Calculated properties

ZrTiNiSi3 (Amm2) / r²SCAN / volume: 15 A^3/atom
InAuNiSn (P3m1), -0.75% equibiaxial strain in (11-20) / optB88-vdW / volume: 20 A^3/atom
ordered Al1.5Ga0.5S2Te (Cm) / HISS / volume: 26 A^3/atom
MoZn3 (Pm-3m) / PET-OMat-S (machine-learned potential) / volume: 14 A^3/atom
RbLaIn2Cl6 (R3), +0.8% equibiaxial strain in (10-10) / r²SCAN / volume: 36 A^3/atom
CrTiSi3C5 (P3m1) / optB88-vdW / volume: 11 A^3/atom
CsCl-type PdIn, +0.8% axial strain in the [110] direction / LDA / volume: 17 A^3/atom
stannite Cu2CdGeSe4 (I-42m), -0.8% axial strain in the [100] direction / r2SCAN+D3(BJ)-ATM / volume: 23 A^3/atom
ordered Zr3Se0.5S1.5 (Amm2) / HSE06+D3(BJ) / volume: 19 A^3/atom
Na2Hf2O5 (C2/m), -0.75% axial strain in the [100] direction / r²SCAN / volume: 16 A^3/atom
ordered ZnS0.4Te0.6 (I-4m2) / r²SCAN / volume: 25 A^3/atom
ordered Si0.5Ge0.125Sn0.375 (Cm), -2% axial strain in the [100] direction / SevenNet-l3i5 (machine-learned potential) / volume: 26 A^3/atom
CsRbO2 (C2221) / LDA / volume: 22 A^3/atom
Sr3AsSb (Pmmn) / rev-vdW-DF2 / volume: 36 A^3/atom
Al5PN2Sb2 (Imm2) / PBEsol / volume: 18 A^3/atom
hexagonal close-packed Ru / LDA / volume: 13 A^3/atom; vs measured: volume = 13.55 Å³/atom (diffraction)